Simulation summary

1. Ba2MnP2O8 in C2/m, ε_biax = +1.6% in the (001) plane: DFT-HSE06 magnetic moment per atom 0.4 μ_B/atom
2. Co3PdNi4 in Pmm2: EAM (force field) G_H 65.48 GPa, E_Hill 174.2 GPa, VRH Poisson's ratio 0.330, polycrystalline longitudinal sound velocity 5.272 km/s, shear sound speed (polycrystalline) 2.655 km/s, θ_D from the mean sound velocity 391.9 K
3. C4H4N6Te5 in P21/c: rVV10 (remark: doubtful) hole conductivity effective mass (directional harmonic mean) 2.692 m0
4. Cd2Zn3S2Se3 in Imm2: WC atomic volume 24 Å^3/atom
5. KAlSnPbO6 in R3: mBEEF (remark: doubtful) hole conductivity effective mass (directional harmonic mean) 3.941 m0
6. Ba2SrFeSe6 in I4/m: DFT-r2SCAN atomic volume 29 Å^3/atom
7. LaPdGaSi in Cmcm: DFT-r2SCAN minimum optical phonon frequency ω_min at the Γ point (imaginary modes negative) 67.55 cm-1
8. MgCdScN in P2/m: DFT-r2SCAN atomic volume 18 Å^3/atom
9. Ca3In2O6 in I4/mmm: DFT-r2SCAN atomic volume 14 Å^3/atom
10. Co3Ni3Sn2 in Pm: DFT-PBEsol magnetic moment per atom 0.5 μ_B/atom
11. In6P3AsSb2 in P3m1: PET-OMat-S (machine-learned potential) bulk modulus 46 GPa
12. Cu2CrGeSe4 in I-42m: BLYP magnetic moment per atom 0.5 μ_B/atom
13. CaBNO5 in P3121: DFT-r2SCAN hole conductivity effective mass (directional harmonic mean) 1.468 m0
14. Ni2In-type calcium hydride in P63/mmc, initial space group P63/mmc: OFR2 atomic volume 11 Å^3/atom; vs experiment: CaH2 (Pnma): volume = 12.23 Å³/atom (293 K, diffraction)
15. TiRu2Al in P4/mmm: DFT-r2SCAN DOS near E_F (about ±0.2 eV) 0.598 states/eV per atom, ⟨v_F⟩ 4.034 10⁵ m/s
16. AgHg2ScSe2S2 in P1: DFT-r2SCAN density ρ 6.035 g cm⁻³, average nearest-neighbor distance 2.527 angstrom, length of lattice vector a 7.294 angstrom, unit-cell parameter b 7.306 angstrom, lattice parameter c 8.496 angstrom, ⟨d⟩ from the Sc site to its 4 NNs 2.523 angstrom
17. Ru6Ge2Si in P-62m: PBEsol+DMFT theoretical VBM–CBM gap 0.0 eV
18. WCuAl in Imma: DFT-r2SCAN atomic volume 13 Å^3/atom
19. ScRh2NiB in P4/mmm: PET-OMat-S (machine-learned potential) heat of formation -0.7 eV per atom
20. rhombohedral arsenic, uniaxial ε_[11-20] = +4.5%, ε_⊥ = 0: r²SCAN+D3(BJ) strain energy E_s 18.23 meV/atom, axial stress under uniaxial loading (tensile positive) 5.797 GPa
21. ordered Zr0.5Ti0.5Ta6W in Fm-3: CHGNet 0.3.0 (machine-learned potential) atomic volume 18 Å^3/atom
22. GaAlPAs in Cm: MACE-MPA-0 (machine-learned potential) heat of formation -0.5 eV per atom
23. MnPt6In in P4/mmm, +5.4% shear strain between [110] and [001]: DFT-PBEsol DOS near E_F (about ±0.2 eV) 0.750 states/eV per atom, spin polarization near the Fermi level 15.20 %, maximum site-projected spin moment 3.609 μ_B, strain energy E_s 12.93 meV/atom, shear stress 5.081 GPa
24. C6Cl2N2S4 in P21/c, at p = 8 GPa: r²SCAN+D3(BJ)-ATM theoretical lowest direct bandgap 0.666 eV
25. Cr2W5 in C2/m, ε_biax = +2.4% in the (010) plane, all other strains zero: DFT-r2SCAN DOS near E_F (about ±0.2 eV) 0.483 states/eV per atom, mean biaxial stress (tension positive) 15.44 GPa
26. delafossite LaCuO2, ε_biax = -1.5% in the (11-20) plane: DFT-PBEsol CBM effective mass 0.69 m0
27. C2H8AtN in C2/m: r²SCAN+D4 hole conductivity effective mass (directional harmonic mean) 1.540 m0
28. ordered Al2Se2Te0.5S0.5 in Pmm2, ε_biax = +1.5% in the (100) plane: HLE17 theoretical lowest direct bandgap 2.970 eV
29. YBiO2Se in Cmcm, ε_biax = +2.4% in the (100) plane, all other strains zero: M06-SX theoretical VBM–CBM gap 2.3 eV
30. La3CdO4 in Pm-3m: DFT-PBEsol atomic volume 16 Å^3/atom
31. LaPt4AuGa2 in R-3m, in the unit cell of LaPt4CuGa2: DFT-PBEsol DOS near E_F (about ±0.2 eV) 0.449 states/eV per atom
32. Al7PAs2Sb4 in R3m: DFT-r2SCAN theoretical VBM–CBM gap 0.7 eV